Computed values

Crystal & Symmetry & Method & Result & measured \\
\hline
RbN$_2$ & I4/mmm & PET-OMAD-S (machine-learned potential) & shear modulus (Hill average) 9.41 GPa; Young's modulus (Hill average) 23.93 GPa; elastic constant C11 24.20 GPa; elastic constant C12 15.88 GPa; elastic constant C13 -1.01 GPa; elastic constant C33 92.96 GPa & - \\
MnPt$_4$ & I4/mmm & PET-OMat-S (machine-learned potential) & shear modulus (Hill average) 64.05 GPa; Young's modulus (Hill average) 169.9 GPa; elastic constant C11 283.0 GPa; elastic constant C12 80.05 GPa; elastic constant C13 132.7 GPa; elastic constant C33 215.2 GPa & - \\
wurtzite InP & P63mc & PET-OMat-S (machine-learned potential) & shear modulus (Hill average) 31.41 GPa; Young's modulus (Hill average) 79.72 GPa; elastic constant C11 102.1 GPa; elastic constant C12 41.41 GPa; elastic constant C13 27.72 GPa; elastic constant C33 120.0 GPa & InP (F-43m): shear modulus = 33 GPa; InP (zincblende, F-43m): Young's modulus = 93.8 GPa (isotropic polycrystal average) \\
Cr$_6$C$_5$ & C2/m & PET-OMat-S (machine-learned potential) & shear modulus (Hill average) 141.6 GPa; Young's modulus (Hill average) 345.4 GPa; Poisson's ratio (Hill average) 0.220; longitudinal speed of sound in a polycrystal 8.073 km/s; transverse speed of sound in a polycrystal 4.836 km/s; elastic Debye temperature 758.1 K & - \\
Ba$_2$SrSn$_3$O$_9$ & P$\bar{3}$m1 & rigid-ion Morse (force field) & shear modulus (Hill average) 91.88 GPa; Young's modulus (Hill average) 230.0 GPa; elastic constant C11 278.8 GPa; elastic constant C12 93.22 GPa; elastic constant C13 91.16 GPa; elastic constant C33 279.3 GPa & - \\
Sc3AlN4 & Pm-3m & SevenNet-0 (machine-learned potential) & shear modulus (Hill average) 121.8 GPa; Young's modulus (Hill average) 307.3 GPa; elastic constant C11 379.3 GPa; elastic constant C12 132.3 GPa; elastic constant C44 120.7 GPa & - \\
Bi$_4$Te$_2$Se & R$\bar{3}$m & PET-OMAD-S+D3(BJ) (machine-learned potential) & shear modulus (Hill average) 16.43 GPa; Young's modulus (Hill average) 44.09 GPa; elastic constant C11 67.43 GPa; elastic constant C12 27.74 GPa; elastic constant C13 42.74 GPa; elastic constant C33 56.74 GPa & - \\
cubic magnesium stannide & - & GGA-PBE & shear modulus (Hill average) 26.01 GPa; Young's modulus (Hill average) 64.34 GPa; elastic constant C11 69.44 GPa; elastic constant C12 26.36 GPa; elastic constant C44 29.51 GPa; Poisson's ratio (Hill average) 0.237 & shear modulus = 34.2 GPa (Voigt average from measured stiffnesses), C11 = 82 GPa, C12 = 20.8 GPa (sound velocities), C44 = 36.6 GPa \\